{"compound": "LiAlC", "space_group": "F-43m", "method": "PBEsol", "remark": "doubtful", "static dielectric constant κ": 12.6}
{"compound": "Al2O3", "space_group": "P3121", "system": "(0001) surface, 5.5 Å film", "method": "PBEsol", "ionization potential [eV]": 6.89}
{"compound": "Al4Cd", "space_group": "#166", "system": "neutral Al vacancy defect (next to 9 Al and 3 Cd), 35-atom cell, Cd-rich", "method": "r²SCAN", "remark": "doubtful: it includes the strain energy of another functional's geometry", "energy of formation [eV]": 0.59}
{"compound": "ordered Cd0.2Hg0.8S", "space_group": "#44", "method": "Stillinger-Weber (force field)", "average volume per atom [Å3/atom]": 25.1}
{"compound": "CoPdSi2", "space_group": "P21", "method": "PBEsol", "average volume per atom [Å3/atom]": 12.2}
{"compound": "cotunnite (PbCl2)", "system": "(100) surface plane, 11.3 Å film", "method": "WC", "computed band gap Eg [eV]": 2.84, "experimental value": "PbCl2 (Pnma): band gap 4.86 eV (probably a direct gap, at an unstated temperature, from optical spectra, on microcrystals embedded in NaCl)"}
{"compound": "Si3N4", "system": "slab cut parallel to the (0001) plane, about 7 Å thick, with Sb for the outermost N", "method": "PBEsol", "ionization potential [eV]": 5.25}
{"compound": "ScNiSi", "space_group": "Pnma", "system": "(010) surface, 6.0 Å film", "method": "PBE", "D(E) averaged from about 0.2 eV below to about 0.2 eV above EF [states/eV per atom]": 0.651}